{"formula": "ordered Hf0.5Zr0.5C", "sg": "P3m1, No. 156", "case": "substitutional Ti impurity at the Zr site (site 2 of 3), 1 out of 9", "xc": "r²SCAN", "lattice parameter along the a axis [Å]": 3.294, "cell parameter along the c axis [Å]": 16.13, "average distance from the impurity site to the 6 nearest atoms [Å]": 2.285, "ΔV_atom/V_atom [%]": -1.176}
{"formula": "YB4", "sg": "P4/mbm", "case": "Ag substituting for Y, 1 in 8", "xc": "BEEF-vdW", "remark": "doubtful: it includes the strain energy of another functional's geometry", "energy of substitution [eV]": 4.65}
{"formula": "LiYCu2P2", "sg": "P-3m1", "case": "(10-10) surface, 6.8 Å film", "xc": "optB88-vdW", "remark": "doubtful: it includes the strain energy of another functional's geometry", "surface formation energy [J/m2]": 1.73}
{"formula": "Ir3Rh5(110) surface", "sg": "P4/mmm, No. 123", "case": "5.7 Å slab", "xc": "HISS", "remark": "doubtful: it includes the strain energy of another functional's geometry", "surface formation energy [J/m2]": 3.13}
{"formula": "La5P4S(100) surface", "sg": "I4/mmm, No. 139", "case": "8.4 Å slab", "xc": "r2SCAN+SOC", "remark": "doubtful", "density of states within about 0.2 eV of the Fermi energy [states/eV per atom]": 0.344}
{"formula": "MgB4", "sg": "Pnma, No. 62", "xc": "M06-2X", "calculated widest gap in the density of states around E_F [eV]": 2.454, "calculated HOMO-LUMO gap [eV]": 2.454}
{"formula": "Nb2MoGa2", "sg": "P4/mbm", "case": "(100) surface, 6.7 Å film", "xc": "HSE06", "remark": "doubtful: it includes the strain energy of another functional's geometry", "surface formation energy [J/m2]": 2.67}
{"formula": "SrNb2O6", "sg": "Pbam, No. 55", "xc": "r²SCAN", "electron band mass [mₑ]": 0.76}
{"formula": "RhCu5(101) surface", "sg": "P4/mmm, No. 123", "case": "10.0 Å slab", "xc": "HSE06", "calculated band gap [eV]": 0.00}
{"formula": "CoB2O4", "sg": "C2/c, No. 15", "case": "substitutional Sb impurity at the Co site, 12.5% Sb doping", "xc": "r2SCAN+rVV10", "remark": "not the ground state; doubtful: the cell isn't fully relaxed", "calculated widest gap in the density of states around E_F [eV]": 0.907, "calculated HOMO-LUMO gap [eV]": 0.705}
{"formula": "Cu3Zn", "sg": "C2/m", "xc": "r²SCAN", "lattice parameter along the a axis [Å]": 5.118, "unit cell dimension b [Å]": 5.118, "cell parameter along the c axis [Å]": 7.715}
{"formula": "Hf2Ni9Sn", "sg": "P4/mmm, No. 123", "xc": "GGA-PBEsol", "lattice parameter along the a axis [Å]": 3.681, "cell parameter along the c axis [Å]": 11.01}
{"formula": "TaNb2Mo3(110) surface", "sg": "Amm2, No. 38", "case": "7.8 Å slab", "xc": "optB88-vdW", "work function Φ [eV]": 4.20}
{"formula": "MnCu2In(110) surface", "sg": "Fm-3m, No. 225", "case": "4.3 Å slab", "xc": "HSE06", "work function Φ [eV]": 4.25}
{"formula": "TiMoNi2Al4", "sg": "Pmm2, No. 25", "case": "neutral Ni-on-Al antisite defect (next to 6 Al, 4 Mo and 2 Ni), 32 atoms per supercell", "xc": "HISS", "density of states within about 0.4 eV of the Fermi energy [states/eV per atom]": 0.307, "near-E_F spin polarization [%]": 7.95, "total spin magnetic moment of the cell [μB]": 5.023, "largest on-site spin moment [μB]": 0.549}
{"formula": "ordered Mg0.2Zn0.8O(010) surface", "sg": "Immm, No. 71", "case": "4.3 Å slab", "xc": "r2SCAN+D3(BJ)", "electron affinity χ [eV]": 3.41, "expt.": "Mg0.2Zn0.8O (P63mc): electron affinity = 3.7 eV (film, UPS and UV-vis Tauc gap)"}